DFT results

At the PBE level, rhombohedral BTaSi2 (space group R3m, #160) (at 8 GPa) shows an a-axis lattice constant of 3.085 angstrom, a c-axis lattice parameter of 19.31 angstrom, a ρ of 7.758 g/cm³, a mean NN distance of 2.266 angstrom and a mean Ta-site bond distance (CN = 3) of 2.289 angstrom.
According to PBEsol, Al4PAs3 (space group Pmm2) has an atomic volume of 22.3 Å^3/atom.
According to LDA, monoclinic Cd6S3Se2Te (space group Cm, #8) (remark: doubtful: the gap is so narrow that the bands may be inverted) has a reciprocal of the direction-averaged inverse hole effective mass of 0.151 m₀.
At the PBE level, orthorhombic TiNb (space group Cmmm, #65) shows an average DOS within approximately ±0.4 eV of the Fermi level of 1.607 states/eV per atom.
At the PBE level, orthorhombic ScMnCo (space group Imma, #74) (+3.38% shear strain between [010] and [001]) (remark: not the ground state) shows an average DOS within approximately ±0.2 eV of the Fermi level of 0.918 states/eV per atom, a degree of spin polarisation around EF of 5.50 % and a largest on-site spin moment of 0.904 Bohr magnetons.
At the PBEsol level, In3P2As (space group Pmm2) (-1% biaxial strain in the (001) plane) shows a calculated smallest direct gap of 0.203 eV.
According to PBEsol, tetragonal Al4P3As (space group I-42m, #121) (+0.5% biaxial strain in the (001) plane) has an atomic volume of 21.1 Å^3/atom.
At the PBE0@PBE level, monoclinic ZnSnO3 (zinc metastannate) (space group C2/m, #12) (-0.8% biaxial strain in the (100) plane) shows a calculated Eg of 3.07 eV. Experiment gives unstrained ZnSnO3 (R-3) a band gap of 3.7 eV (powder, optical absorption).
At the PBEsol level, orthorhombic ZrNbTi2Si4 (space group Cmmm, #65) shows a ρ of 5.288 g/cm³, a mean NN distance of 2.619 angstrom, an a-axis lattice constant of 7.348 angstrom, a lattice constant b of 8.917 angstrom, a c-axis lattice parameter of 3.760 angstrom and a mean Nb-site bond distance (CN = 12) of 2.767 angstrom.
According to HSE06@PBE, trigonal In3GaSe4 (space group P3m1, #156) (-1% biaxial strain in the (0001) plane) has a calculated Eg of 1.16 eV.
According to LDA, monoclinic SiO2 (silica) (space group C2/m, #12) has a relative energy (anatase structure taken as zero) of 58.28 meV atom⁻¹.
According to r2SCAN, tetragonal MoSiC2 (space group P-4m2, #115) (+2% biaxial strain in the (001) plane) has an atomic volume of 12.0 Å^3/atom.
According to LDA, CdI2-type hafnium diselenide (+3% biaxial strain in the (0001) plane) has an atomic volume of 24.5 Å^3/atom.
At the vdW-DF-C09 level, WC (space group R3m) (-3.6% biaxial strain in the (0001) plane, other dimensions held) shows an average DOS within approximately ±0.2 eV of the Fermi level of 0.366 states/eV per atom, a ⟨vF⟩ of 4.772 10⁵ m/s, an E(ε) − E(0) of 80.95 meV atom⁻¹ and a half-trace of the in-plane stress tensor (compression negative) of -38.03 GPa.
At the PBE level, rhombohedral LiNO3 (lithium nitrate) (space group R-3c, #167) shows a wavenumber of the lowest-lying optical phonon at the Brillouin zone centre (negative if imaginary) of 114.7 cm^-1, a direction-averaged optical dielectric constant of 2.601, a zero-frequency electronic refractive index (directional average) of 1.613 and a signed birefringence (nε − nω) of -0.276. Measurements on LiNO3 (R-3c) find a refractive index of 1.729 (powder, at 589 nm, in the basal plane, grain immersion in white light).
According to PBE, PtAuIn2Ge2 (space group R-3m) (-1.6% uniaxial strain along [11-20]) has an atomic volume of 22.0 Å^3/atom.